Calculated properties

We ran r2SCAN on the (101) surface of LuNiGe (Pnma) (remark: on (101), nearest to Lu and Ni) and found that its r2SCAN dissociative adsorption energy of CH₄ (adjacent fragments) is 0.27 eV.
When the trigonal Zr₄SnB₂N₂ (0001) surface (P3m1, no. 156) is calculated with r2SCAN, the surface energy γ is 1.93 J m-2.
When CsHf4Ti2Si10Te2 (P-4m2) is calculated with r²SCAN+rVV10, the V/N is 18.4 Å³/atom.
When the tetragonal Ti₄WGe₃ (101) surface (I4/mcm, no. 140) is calculated with r2SCAN, the surface energy γ is 2.00 J m-2.
We ran r2SCAN on tetragonal SrScSbS (P4/nmm, no. 129) and found that its calculated band gap is 0.00 eV.
We ran r²SCAN+rVV10 on an Ag interstitial in rhombohedral Hg₂In₈SnSe₃S₁₃ (R3m, no. 160) and found that its change in cell volume induced by one extra silver atom is 21.7 Å^3 and its change in the cell's net magnetic moment due to a single silver interstitial is 0.00 Bohr magnetons.
When trigonal CaCu₂SnS₄ (P3₁21, no. 152) is calculated with HSE06, the formation energy from the elements is -0.86 eV/atom.
When triclinic CuV₂O₆ (P1̄, no. 2) is calculated with r²SCAN+U, the formation energy from the elements is -1.95 eV/atom.
When tetragonal GdMgAlSiN₄ (I4̄, no. 82) is calculated with HSE06, the calculated lowest direct bandgap is 4.70 eV, the ρ is 5.27 g/cm3 and the formation energy with respect to competing phases is 119 meV atom⁻¹.
When TaIr4Ge (Cmmm) is calculated with r2SCAN, the ρ is 17.94 g/cm3, the E_coh is 7.20 eV/atom and the total density of states (TDOS) at EF is 0.321 per eV per atom.
We ran r²SCAN+rVV10 on hexagonal PdAg₁₅ (P6̄m2, no. 187) and found that its net spin moment is 0.00 μ_B/atom.
When cubic Na₃As (Fm3̄m, no. 225) is calculated with r²SCAN+rVV10, the V/N is 21.9 Å³/atom. When Na3As (P63/mmc) is measured, the volume is 25.17 Å³/atom (diffraction).
We ran r2SCAN on the trigonal MgHf₃N (0001) surface (P3̄m1, no. 164) and found that its surface energy γ is 0.78 J m-2.
We ran r2SCAN on tetragonal W₂Al (P4/nmm, no. 129) and found that its G is 119 GPa and its E is 304 GPa.
When monoclinic BaLa₅Hf₁₂N₁₈ (C2/m, no. 12) is calculated with r2SCAN, the net spin moment is 0.00 μ_B/atom.
When InPO4 (I41/amd) is calculated with HSE06, the calculated band gap is 5.14 eV. Experimentally, InPO4 (orthorhombic, Cmcm) has a band gap of 4.5 eV.
When KBa2NbO4(O2) (Pnma) is calculated with r2SCAN, the net spin moment is 0.00 μ_B/atom.
We ran PBEsol on the alpha-WB (105) surface (I4₁/amd, no. 141) and found that its surface energy γ is 3.15 J m-2.
When Nb31Se4S4 (C2/m) is calculated with r2SCAN, the ρ is 7.62 g/cm3, the formation energy with respect to competing phases is 17 meV atom⁻¹, the E_coh is 6.10 eV/atom and the total density of states (TDOS) at EF is 0.73 per eV per atom.
We ran HSE06 on LaBiIn2O6 (Pmn21) and found that its calculated band gap is 4.02 eV.
We ran optB86b-vdW on monoclinic ScIn₄O₅(OH)Cl₄ (P2₁/m, no. 11) and found that its formation energy from the elements is -1.81 eV/atom.
When hexagonal Li₃Ba₄CuP₄ (P6₃/mmc, no. 194) is calculated with r²SCAN+rVV10, the G is 34 GPa and the E is 83 GPa.
When orthorhombic Sc₄SbSe₂ (Cmcm, no. 63) is calculated with r2SCAN, the V/N is 22.3 Å³/atom.
We ran r²SCAN+U on trigonal La₂WO₆ (P321, no. 150) and found that its ρ is 6.95 g/cm3 and its formation energy with respect to competing phases is 17 meV atom⁻¹.
We ran r2SCAN on cubic Ca₈Pt (Fm3̄m, no. 225) and found that its net spin moment is 0.00 μ_B/atom.
When AlSi2B4O5N4(OH) (P1) is calculated with G0W0 with the Bethe-Salpeter equation (from r²SCAN) (remark: estimated for the indirect exciton, with the direct one at 5.81 eV), the calculated optical energy gap from BSE on top of G0W0 is 5.04 eV.
We ran r2SCAN on hexagonal Pt₂Hf₇N₆ (P6₃/mmc, no. 194) and found that its V/N is 12.9 Å³/atom.
We ran a learned potential, on a structure that the potential relaxed and DFT didn't on Mg2Rh3Bi2 (I4/mmm) and found that its MLIP-relaxed volume (no DFT relaxation) is 18.28 Å³/atom, its MLIP formation energy (MLIP-relaxed structure, no DFT relaxation) is -0.315 eV/atom and its ΔE_MLIP vs. competing phases (MLIP-relaxed, not DFT-relaxed) is 77 meV atom⁻¹.
We ran r2SCAN on Rh2Bi (Fm-3m) and found that its formation energy from the elements is 0.09 eV/atom.
When cubic HfOSe (P2₁3, no. 198) is calculated with r2SCAN, the formation energy from the elements is -2.61 eV/atom.
We ran r²SCAN+U on Sm2MnRhO6 (P-1) and found that its formation energy from the elements is -2.74 eV/atom.
We ran r²SCAN+rVV10 on trigonal InSnAsO₆ (P3̄1c, no. 163) and found that its energy separation to the next conduction band at the CBM is 2.87 eV, its minimum splitting between the top two valence bands near the VBM is 0.00 eV, its minimum eigenvalue of the hole effective-mass tensor is 2.87 m0, its largest principal effective mass of holes is 11.15 m0, its energy separation between the VBM and the opposite-spin valence band edge is 0.00 eV and its splitting between the top two valence bands at the VBM is 0.30 eV.